DFT results

Task: estimate the PBE+D3 result for a 2D slab of GaInSSe [P3m1] (1-layer-thick film).
Answer: cleavage energy 0.35 J m⁻²

Q: What does PBE+D3(BJ) give for a 2D slab of Ga4SSeTe2 [Pm] (1-layer-thick film) (remark: doubtful)?
A: The valence band maximum below the vacuum level is 5.51 eV.

Task: estimate the PET-OMat-S (machine-learned potential) result for a neutral Ge vacancy (site 1 of 2) in Si3Ge2Sn [P3m1] (24-atom cell, from the pure elements).
Answer: formation enthalpy 2.55 eV

Q: What does PBE give for a (11-20) slab of Hg2S3SeZn2 [P3m1] (6.1 Å slab)?
A: The ⟨dNN⟩ is 2.389 angstrom, the separation of the film's two opposite outermost atomic planes is 4.583 angstrom and the shortest interatomic distance is 2.268 angstrom.

Q: What does PET-OMat-S (machine-learned potential) give for the (100) surface of Co2ZrSi2 [I4/mmm] (3.7 Å film)?
A: The surface energy is 2.27 J m⁻².

Task: estimate the MACE-MPA-0 (machine-learned potential) result for a neutral Ge-on-Si antisite (site 2 of 10) in Ge2Si5 [Cm] (42-atom cell, Ge-rich).
Answer: formation enthalpy 0.06 eV

Task: estimate the PBE0@PBE result for the (11-20) surface of Mg2PCl [P-6m2] (11.2 Å film).
Answer: valence band maximum below the vacuum level 5.84 eV

Task: estimate the MACE-MPA-0+D3(BJ) (machine-learned potential) result for In2Ga3As5 [Cm].
Answer: elastic-constant Debye temperature TD 249.2 K

Task: estimate the PBEsol result for chalcopyrite copper aluminum diselenide.
Answer: formation enthalpy -0.61 eV atom⁻¹

Task: estimate the LDA result for neutral Va_Nb in N3NbTi2 [P-1] (24-atom simulation cell).
Answer: mean density of states in a window of roughly ±0.4 eV centred on EF 0.372 states/eV per atom

Q: What does PBEsol give for Hf4IrSi8Ti2Zr [Pm]?
A: The calculated band gap is 0.00 eV.

When HfSiTe (P4/nmm) is measured, a = 3.67, c = 9.73 Å.
Q: What does r2SCAN+D3(BJ) give for hafnium silicon telluride (HfSiTe) [P4/nmm]?
A: The cell parameter a is 3.636 angstrom and the unit-cell parameter c is 9.929 angstrom.

Task: estimate the PBE result for Ge_Ga in GaIn3O6 [R3] (1 out of 4) (remark: doubtful: it includes the strain energy of another functional's geometry).
Answer: substitution energy E_sub 1.09 eV

Q: What does MACE-MPA-0 (machine-learned potential) give for a (001) slab of MgO2Sr [Pnma] (11.4 Å slab)?
A: The surface energy is 1.08 J m⁻².

Q: What does r²SCAN give for a (100) slab of AsIn3P2 [I4/mmm] (7.8 Å slab) (remark: doubtful)?
A: The mean density of states in a window of roughly ±0.2 eV centred on EF is 0.327 states/eV per atom.

Q: What does PBE+D3 give for a 2D slab of I8Pb3Sn [P2/m] (2 monolayers)?
A: The valence band maximum below the vacuum level is 6.03 eV.

Task: estimate the HSE06 result for a 2D slab of Ga4In2S5Se.
Answer: valence band maximum below the vacuum level 6.50 eV

When AgAl (R-3m) is measured, the volume is 17.18 Å³/atom (diffraction).
Task: estimate the MACE-MPA-0 (machine-learned potential) result for AgAl [P4/mmm].
Answer: V/N 16.8 Å³/atom

In experiments on WS2 (R3m), the ionisation energy is 5.74 eV (film, 1 layer).
Q: What does rev-vdW-DF2 give for a 2D slab of tungsten disulfide (WS2) [P63/mmc] (1-layer-thick film)?
A: The valence band maximum below the vacuum level is 5.88 eV.

Q: What does r²SCAN give for HfO8TiZr2 [I-4] (remark: doubtful: it includes the strain energy of another functional's geometry)?
A: The formation enthalpy is -3.69 eV atom⁻¹.

Task: estimate the mBJ result for Sc4AlInN6 [C2/m].
Answer: electron band mass 0.53 m_0

Q: What does PET-OMAD-S+D3(BJ) (machine-learned potential) give for Al2As6Ga3In [P31m]?
A: The formation enthalpy is -0.26 eV atom⁻¹.

Q: What does RPBE give for Zr substituting for Nb in Li2TaNbO6 [R3] (1 in 4)?
A: The M_tot per cell is 0.996 μ_B and the largest local spin magnetic moment μ_spin is 0.075 μ_B.

Task: estimate the PW91 result for LiNaNbO6Ta [R3] (remark: doubtful).
Answer: hole effective mass mh* harmonically averaged over directions 2.432 m_0

Q: What does PBE give for ZrIrNi2Si4 [Pm]?
A: The calculated band gap is 0.00 eV.

Task: estimate the PBEsol result for a (001) slab of rocksalt sodium fluoride [Fm-3m] (6.9 Å slab).
Answer: electron affinity 1.09 eV

Task: estimate the PET-OMAD-S (machine-learned potential) result for a (11-20) slab of Pb2SSe [R-3m] (4.2 Å slab).
Answer: surface energy 0.26 J m⁻²

Q: What does PBE0@PBE give for a (100) slab of Ge3Si2Sn [I-4m2] (4.1 Å thick hydrogen-passivated film)?
A: The valence band maximum below the vacuum level is 5.42 eV.

Task: estimate the PBEsol result for Cd4S3Se [P3m1].
Answer: cell parameter a 4.161 angstrom and unit-cell parameter c 13.57 angstrom

Q: What does HSEsol give for Cl2H4MnO2 [C2/m] (remark: not the ground state)?
A: The calculated band gap is 4.89 eV.

Q: What does revPBE give for a 2D slab of platinum diselenide (PtSe2)?
A: The valence band maximum below the vacuum level is 5.59 eV.

Task: estimate the PBEsol result for Li substituting for Pb in galena (PbS) [Fm-3m] (1 in 16).
Answer: cell parameter a 5.854 angstrom, average of the 6 shortest interatomic distances from the doping site 2.851 angstrom and relative change in volume per atom -2.428 %